When BaLa2ZnS5 (space group I4/mcm) is calculated with r²SCAN, the electronic dielectric permittivity ε_el (r2SCAN meta-GGA) is 6.25.

When CF-type CaAl2O4 is calculated with HSE, the computed direct gap E_g^dir is 6.75 eV.

When the (10-12) surface of Ho3P2Se (space group P-3m1) is calculated with RPBE, the ΔE_N (RPBE) is 0.24 eV.

We ran optB86b-vdW on Ge7RuF32 (space group I-43m) and found that its mass density is 3.20 g/cm3 and its energy above the lowest-energy combination of other phases is 51 meV atom⁻¹.

When BaMg2P2 (space group P-3m1) is calculated with HSE, the valence band complexity factor N_v*K* from HSE06 is 1.7, the hole mass m_h along the lowest-mass direction with the HSE06 hybrid functional is 0.65 mₑ, the m_h* in the heaviest direction (HSE06) is 0.93 mₑ, the minimum vertical separation between the two highest valence bands near the VBM (HSE06) is 0.02 eV, the assured hole Fermi surface complexity factor (HSE06) is 1.7 and the assured hole DOS mass m_dh calculated with the HSE06 hybrid functional is 1.04 mₑ.

We ran r2SCAN+rVV10 on SiSe2(120) surface (space group Ibam) and found that its surface energy per unit area is 0.13 J/m2.

We ran the study of adsorption in HSE06+D4 (starting from r2SCAN+rVV10's structures) on CrP2O7(001) surface (space group P21) and found that its HSE06-D4 adsorption energy of CO is -0.97 eV.

We ran r²SCAN on Hf2Rh3Cd(110) surface (space group P4/mmm) (slab: large) and found that its H2O adsorption energy (r2SCAN) is -1.01 eV, its NH3 adsorption energy (r2SCAN) is -1.28 eV and its E_ads(H2O) − E_ads(NH3) (r2SCAN) is 0.27 eV.

When La3Ga5SnO14 (space group P321) is calculated with PBEsol, of the electrons alone, at long wavelengths, the refractive index n is 2.039 and the optical anisotropy Δn is 0.019.

When Mg8Hg3PtS12 (space group P1) (spin polarisation off) is calculated with r²SCAN, the E_f is -1.10 eV atom⁻¹.

We ran r²SCAN on Sr17ScCu18P18(10-11) surface (space group P-3m1) and found that its surface energy per unit area is 0.98 J/m2.

We ran RPBE on the (301) surface of Fe4Pt5 (space group I4/mmm) and found that its ΔE_H (RPBE) is -0.37 eV, its ΔE_S (RPBE) is -1.54 eV and its RPBE adsorption energy difference E_ads(H) − E_ads(S) is 1.17 eV.

When CeN (space group Fm-3m) is calculated with r²SCAN, the volume per atom is 16.4 Å3/atom. As measured, CeN (Fm-3m) has a volume of 15.73 Å³/atom (diffraction).

When Hf5OsSb2 (space group I4/mcm) is calculated with r²SCAN, the incompressibility is 127 GPa.

We ran r²SCAN on CaPtIn5 (space group P4/mmm) and found that its magnetic moment is 0.00 μB/atom.

When Au3In20TiSe32 (space group Fmm2) is calculated with r2SCAN+rVV10, the E_f is -0.61 eV atom⁻¹.

We ran r²SCAN on Sr3Pt2Ga (space group Cmcm) and found that its E_f is -0.80 eV atom⁻¹.

When Ti3GeN(010) surface (space group Cmcm) (slab: large) is calculated with r²SCAN, the r2SCAN-calculated fluorine adsorption energy ΔE_F is -2.811 eV.

When Ca8Fe5Al3O20 (space group P1) is calculated with r2SCAN+U, the largest atomic magnetic moment is 3.93 μB, the saturation magnetisation μ_0M_s is 0.00 T and the E(lowest non-FM order) − E(FM) is -122 meV per magnetic atom.

When Y3InN2(10-12) surface (space group P63/mmc) is calculated with r²SCAN, the surface energy per unit area is 1.24 J/m2.

When the (20-1) surface of Cr2VTe4 (space group C2/m) is calculated with r²SCAN, the molecular H2O adsorption energy (DFT, r2SCAN) is -0.64 eV.

We ran the study of adsorption in the RPA (on RPBE's orbitals and r2SCAN+rVV10's structures) on hexagonal CdTe(11-20) surface (sites: 1) and found that its E_ads^RPA(CO) is -0.14 eV.

We ran DFT-LDA on Zr2NiGe2(20-1) surface (space group C2/m) (spin polarisation off) and found that its work function Φ is 3.53 eV.

We ran r²SCAN on the (110) surface of Bi3GaO6 (space group Cmc21) and found that its H2O adsorption energy with the functional used in this calculation is -0.62 eV.

We ran HSE06+D3 on Er2SiI2 (space group R-3m) (remark: 4f levels left out) and found that its computed direct gap E_g^dir is 0.78 eV and its computed band gap in the presence of spin-orbit coupling is 0.20 eV.

When Ta54C (space group P4/mmm) (spin polarisation off) is calculated with r²SCAN, the E_f is -0.02 eV atom⁻¹.

When Sc5As4S (space group Immm) is calculated with r²SCAN, the volume per atom is 20.0 Å3/atom.

We ran r²SCAN on matlockite-type BaIF (space group P4/nmm) and found that its shear modulus of elasticity is 16 GPa and its Young's modulus is 40 GPa.

When InGeSe3 (space group P-31m) is calculated with r²SCAN, the E_f is -0.52 eV atom⁻¹.

We ran PBE0 on Zn16TcSi15O48 (space group P1) and found that its E_f is -2.29 eV atom⁻¹.

When NiIr3B3 (space group R-3) is calculated with r2SCAN+rVV10, the incompressibility is 265 GPa.

When a thallium atom occupying a germanium lattice site (TlGe) in orthorhombic GeS (space group Pnma) is calculated with a hydrogen-like model (on r2SCAN+rVV10's band mass) (remark: a hydrogen-like estimate), the acceptor ionization energy ΔE_A from the valence band edge is 0.05 eV and the deepest defect level measured from the nearest band edge is 0.05 eV.